compound, symmetry, case, theory, remark, result, experimental value
Ni3Sn, Pmmn, "(001) surface, 13.5 Å film", DFT (PBEsol), -, γ_surf 1.55 J/m2, -
Li2TiN2, P-3m1, "(11-20) surface, 7.6 Å film", r2SCAN meta-GGA, -, γ_surf 1.86 J/m2, -
Pd2AuZn, -, "(110) film, about 9 Å thick", DFT-LDA, -, mean density of states in a window of roughly ±0.2 eV centred on E_F 0.256 states/eV per atom, -
Ti2PtNiAl2, P-6m2, "(11-20) surface, 8.7 Å film", EAM (force field), -, γ_surf 1.25 J/m2, -
sphalerite (ZnS), -, -, PBEsol+D3(BJ), -, average volume per atom 18.7 A^3/atom, volume 20.51 Å³/atom (diffraction)
monoclinic TaNi6Cu5, "P2/m, monoclinic", -, EAM (force field), -, average volume per atom 11.6 A^3/atom, -
trigonal MgAgCl3(10-10) surface, "P-31m, trigonal", 22.7 Å thick, HSE06 hybrid DFT, -, conduction band minimum below the vacuum level 3.69 eV, -
orthorhombic Nb4Cr4CN3, "Amm2, orthorhombic", -, r2SCAN meta-GGA, -, lattice parameter a 3.023 Å; b lattice parameter 6.052 Å; c-axis lattice parameter 14.70 Å, -
orthorhombic VCoNi2Si5(010) surface, "Imm2, orthorhombic", 7.6 Å thick, DFT-LDA, doubtful: it includes the strain energy of another functional's geometry, γ_surf 2.00 J/m2, -
Hf2PdSi2, P4/mbm, "Zr substituting for Hf, 1 in 12", r2SCAN meta-GGA, -, mean density of states in a window of roughly ±0.4 eV centred on E_F 0.313 states/eV per atom, -
In2S2Te, I41md, "As substituting for S, 1 in 12", DFT (PBEsol), doubtful, cell spin magnetic moment 0.327 Bohr magnetons; largest on-site spin moment 0.062 Bohr magnetons, -
LiTaCoAl, F-43m, -, TASK, -, harmonic mean of the directional hole effective masses 0.429 m₀, -
rhombohedral CdZn3Se2Te2(11-20) surface, "R3m, rhombohedral", 10.5 Å thick, vdW-DF3-opt1, -, conduction band minimum below the vacuum level 4.23 eV, -
BaIn2S2Se2, Cccm, "N substituting for S, 1 in 8", HSE06 hybrid DFT, -, substitutional energy 4.06 eV, -
Co2AuSe4, I41/amd, "neutral B interstitial, 28-atom cell, from the pure elements", PET-OMat-S (machine-learned potential), -, defect formation energy 1.37 eV, -
antiperovskite Ba3SnO, "Pm-3m, cubic", "Te_Sn, substituted fraction x = 1/7", MS0, -, calculated gap between the highest occupied and lowest unoccupied levels 0.000 eV, -
orthorhombic AgSn5(010) surface, "Cmmm, orthorhombic", 22.0 Å thick, r2SCAN meta-GGA, -, γ_surf 0.27 J/m2, -
ScCoIn5, P4/mmm, "neutral In vacancy (11-fold site), 28-atom cell", HSE06 hybrid DFT, -, mean density of states in a window of roughly ±0.4 eV centred on E_F 0.356 states/eV per atom, -
orthorhombic HfTiO4, "Pnc2, orthorhombic", "Sc_Ti, substituted fraction x = 1/4", HSE06 hybrid DFT, -, calculated max. energy gap near E_F 4.198 eV; calculated gap between the highest occupied and lowest unoccupied levels 0.000 eV; cell spin magnetic moment 1 Bohr magnetons; largest on-site spin moment 0.274 Bohr magnetons, "HfTiO4 (orthorhombic, Pbcn): optical gap 3.42 eV (film, as deposited, indirect allowed transition, XPS Hf:Ti 0.48:0.52, optical absorption)"
SrCo4Ge6, -, "slab cut parallel to the (001) plane, film thickness ~8 Å, plane indexed on the ordered lattice, Si replacing the outermost Ge atoms", HSE06 hybrid DFT, -, conduction band minimum below the vacuum level 4.27 eV, -
hexagonal Hf6VAs2(10-10) surface, "P-62m, hexagonal", 6.4 Å thick, HISS, -, mean density of states in a window of roughly ±0.2 eV centred on E_F 0.719 states/eV per atom, -
tetragonal Li2BaGeO4(100) surface, "I-42m, tetragonal", 10.8 Å thick, r2SCAN meta-GGA, -, γ_surf 0.86 J/m2, -
3R-CuCNS, -, "In_Cu, substituted fraction x = 1/8", HSE06 hybrid DFT, -, substitutional energy 1.00 eV, -
rhombohedral Zn7S3Se4, "R3m, rhombohedral", "Bi_Se (site 2 of 4), substituted fraction x = 1/12", r2SCAN meta-GGA, -, substitutional energy 3.33 eV, -
TiAl2, I41/amd, "Pd substituting for Al (next to 8 Al and 4 Ti), 12.5% Pd", r2SCAN+rVV10+SOC, -, mean density of states in a window of roughly ±0.4 eV centred on E_F 0.507 states/eV per atom, -
orthorhombic Pd3Ag4(010) surface, "Immm, orthorhombic", 9.9 Å thick, HSE06 hybrid DFT, -, calculated energy gap 0.00 eV, -
monoclinic Ga2Al3P5, "Cm, monoclinic", "O_P (site 5 of 5), substituted fraction x = 1/15", DD-r2SCANH, "doubtful: the moment doesn't fit the electron count, so bands are partly filled on this k-mesh", calculated max. energy gap near E_F 0.820 eV; calculated gap between the highest occupied and lowest unoccupied levels 0.000 eV; cell spin magnetic moment 0.500 Bohr magnetons; largest on-site spin moment 0.131 Bohr magnetons, -
Ca2AlTaO6, P21/c, "(010) surface, 10.8 Å film", r2SCAN meta-GGA, -, conduction band minimum below the vacuum level 2.23 eV, -
trigonal Cd3STe2(11-20) surface, "P3m1, trigonal", 4.4 Å thick, HISS, -, calculated E_g^dir 3.168 eV, -
orthorhombic TiPtSi, "Pnma, orthorhombic", "neutral v_Pt, 24-atom supercell", r2SCAN meta-GGA, -, average displacement of first-nearest-neighbor atoms away from the defect site -0.055 Å; maximum displacement of a host atom from its unrelaxed position 0.163 Å, -
TiVW4N6, Pm, -, DFT-LDA, -, mean density of states in a window of roughly ±0.4 eV centred on E_F 0.426 states/eV per atom, -
cubic U3WN8, "Pm-3m, cubic", -, WC, -, average electron effective mass 0.87 m₀, -